{"compound": "CrCoTe2", "space_group": "P-3m1", "method": "DFT-PBEsol", "volume [Å3/atom]": 19}
{"compound": "CoNbO4", "space_group": "Cmmm", "method": "MACE-MPA-0 (machine-learned potential)", "volume [Å3/atom]": 11, "observed": "CoNbO4 (C2/m): volume = 11.76 Å³/atom (diffraction)"}
{"compound": "Ge2SSe", "space_group": "P2_1/m", "system": "-0.75% uniaxial strain along [010]", "method": "rev-vdW-DF2", "volume [Å3/atom]": 22}
{"compound": "PdAuAg6", "space_group": "P4/mmm", "system": "-2% uniaxial strain along [001]", "method": "SevenNet-0 (machine-learned potential)", "volume [Å3/atom]": 18}
{"compound": "SrCu2O2", "space_group": "I41/amd", "method": "DFT-PBE", "volume [Å3/atom]": 15}
{"compound": "AlAs", "space_group": "Pa-3", "method": "DFT-PBEsol", "volume [Å3/atom]": 21, "observed": "AlAs (F-43m): volume = 22.67 Å³/atom (diffraction)"}
{"compound": "V6AlIn", "space_group": "Pm-3", "method": "SevenNet-l3i5 (machine-learned potential)", "volume [Å3/atom]": 15}
{"compound": "delafossite ScCuO2", "space_group": "R-3m", "method": "DFT-PBEsol", "volume [Å3/atom]": 13, "observed": "volume = 12.75 Å³/atom (diffraction)"}
{"compound": "MnCo6Pt", "space_group": "P4/mmm", "system": "-1% uniaxial strain along [110]", "method": "PET-OMat-S (machine-learned potential)", "volume [Å3/atom]": 12}
{"compound": "Lu2GaAlO6", "space_group": "Cm", "method": "SevenNet-0+D3(BJ) (machine-learned potential)", "volume [Å3/atom]": 12}
{"compound": "HfNb2C2Si", "space_group": "P3m1", "method": "DFT-PBE", "volume [Å3/atom]": 14}
{"compound": "MgZn4CdO6", "space_group": "C2", "method": "MACE-MPA-0 (machine-learned potential)", "volume [Å3/atom]": 13}